Calculated properties

[HSE] LiZrPdTl in F-43m: calculated energy gap = 0.76 eV
[HSE] MgSn2F6 in P3m1: calculated energy gap = 5.12 eV
[GW (G0W0@r2SCAN)] SrHfN2 in P4/nmm, start: r²SCAN: calculated energy gap = 2.86 eV
[vdW-DF3-opt2] TlInS in P31m: calculated energy gap = 0.00 eV
[DD-r2SCANH with spin-orbit coupling] LuYS3 in Imm2: calculated energy gap = 3.02 eV
[r²SCAN] wurtzite BeS in P63mc: calculated energy gap = 4.09 eV [experiment: BeS (F-43m): band gap 5.5 eV]
[r²SCAN] Cs3PO4 in I-42m: calculated energy gap = 3.95 eV
[G0W0 with spin-orbit coupling] TlCaBr2Cl in Amm2: calculated energy gap = 6.09 eV
[HSE06+D3] ordered Hf0.5Zr0.5Se3 in Pm: calculated energy gap = 0.67 eV
[r²SCAN] Sr2SiSeS3 in P21: calculated energy gap = 3.56 eV
[GGA-PBEsol] Zr3NiIr2Bi3 in Imm2: calculated energy gap = 0.00 eV
[rev-vdW-DF2] GeBiAt in R-3m: calculated energy gap = 0.00 eV
[HSE] Pt3SeSBr2 in Imm2: calculated energy gap = 1.56 eV
[GW (G0W0@r2SCAN)] GaTeBr in P3m1, start: r²SCAN: calculated energy gap = 3.10 eV
[r²SCAN] YAg2 in I4/mmm: calculated energy gap = 0.00 eV
[r2SCAN+rVV10] Li2HfS3 in R-3: calculated energy gap = 1.95 eV
[r²SCAN] LiZr2N3 in C2/m: calculated energy gap = 0.92 eV
[optB86b-vdW] Bi2Sn2Te5 in P-3m1: calculated energy gap = 0.34 eV
[HSE] Sb2IBrF4 in Pm: calculated energy gap = 4.01 eV
[GW (G0W0@r2SCAN)] AlRhO3 in P63/mmc: calculated energy gap = 3.49 eV
[r2SCAN+rVV10] KNaMo2O7 in P21: calculated energy gap = 2.66 eV
[r²SCAN] Ni4H3 in I-42m: calculated energy gap = 0.00 eV
[HSE06+D3] Cd2SeBr2 in I-4m2: calculated energy gap = 2.68 eV
[HSE] K2GeO2 in P212121: calculated energy gap = 3.38 eV
[HSE] Be2GeO4 in P21/c: calculated energy gap = 6.41 eV
[HSE] Ba2ZnWO6 in Fm-3m: calculated energy gap = 4.51 eV
[HSE] NaInO2 in R-3m: calculated energy gap = 3.59 eV [experiment: band gap 3.9 eV (rhombohedral delafossite, powder, diffuse reflectance spectroscopy)]
[r²SCAN] LiCu2VO4 in I-4: calculated energy gap = 1.04 eV
[r²SCAN] PdAu2 in I41/amd: calculated energy gap = 0.00 eV
[G0W0 with spin-orbit coupling] Ga3(AsO4)(PO4)2 in I-4: calculated energy gap = 7.95 eV
[HSE] NaAlP2S6 in P-31c: calculated energy gap = 3.56 eV
[r2SCAN+rVV10] Pb3O2(OH)2 in C2/c: calculated energy gap = 1.92 eV